AgCoO2 in R-3m, (11-20) surface, 5.7 Å film by PBEsol → mean nearest-neighbor separation 1.891 Å, z_max − z_min of the slab's atomic positions 4.184 Å, minimum nearest-neighbour distance 1.810 Å
Nb1 Ru3 in P4/mmm, tetragonal, copper dopant on a ruthenium site (site 2 of 2), biaxial ε_∥ = -1.6% on (001), 8.33% Cu by LDA → density of states within about 0.4 eV of the Fermi energy 0.945 states/eV per atom
Mo1 Nb1 Te4 in P-6m2, hexagonal, tungsten dopant on a molybdenum site, 1 out of 4 by rev-vdW-DF2 → substitution energy 0.6 eV
H1 Ta1 V1 (010) surface in Cm, monoclinic, thickness t = 4.8 Å by PBE → WF 3.6 eV
CrAu4 in I4/m by r²SCAN → density of states within about 0.2 eV of the Fermi energy 0.387 states/eV per atom, spin polarisation near the Fermi level 20.94 %, maximum local spin moment 3.913 μB; vs measured: ordered moment 3.2 μB (Au4X structure, for Cr, literature magnetic measurement)
Co4 Fe8 Ni1 Pd3 in Pmm2, orthorhombic by PBEsol → theoretical band gap 0.0 eV
Hf3TiN2 in Amm2, (010) surface, 11.2 Å film by revPBE → theoretical band gap 0.0 eV
Ag1 Al1 S1 Se1 (010) surface in Cc, monoclinic, thickness t = 12.5 Å by PBEsol → theoretical lowest direct band-gap energy E_dir 1.735 eV
ordered Mg2Si0.5Ge0.5 (101) surface in P4/mmm, tetragonal, thickness t = 7.2 Å by HSE03 → electron affinity (EA) 2.6 eV
Sb2SeTe2 in R3m, sheet, 1 layer by PET-OMAD-S+D3(BJ) (machine-learned potential) → cleaving energy 0.8 J/m²
CsCl-type CsI (110) surface, thickness t = 16.5 Å by PBE+D3(BJ) → electron affinity (EA) 1.6 eV; vs measured: CsI (Pm-3m): electron affinity 0.1 eV
CoPd in R-3m, (10-10) surface, 4.6 Å film by PBE → mean nearest-neighbor separation 2.455 Å, z_max − z_min of the slab's atomic positions 3.523 Å, minimum nearest-neighbour distance 2.360 Å
Ge1 O8 Sn1 Ti2 in Immm, orthorhombic by PBEsol → ΔE_f -2.4 eV per atom
Ti4CN3 in R-3m, neutral N vacancy (site 1 of 2), 32-atom cell, from the pure elements by SevenNet-0 (machine-learned potential) → E_f 2.8 eV
ZnTe in F-43m, neutral Te vacancy, 32-atom cell by revPBE → theoretical maximum gap around the Fermi energy 1.671 eV, theoretical HOMO-LUMO gap 1.671 eV; vs measured: undoped ZnTe (F-43m): band gap 2.26 eV (bulk)
MgCdZn4O6 in P3m1, N substituting for O (site 6 of 6), 5.56% N by PBEsol → lattice parameter along the a axis 3.269 Å, c 16.22 Å, average nearest-neighbor distance at the 4-coordinate dopant site 1.964 Å, lattice volume change on a per-atom basis 0.061 %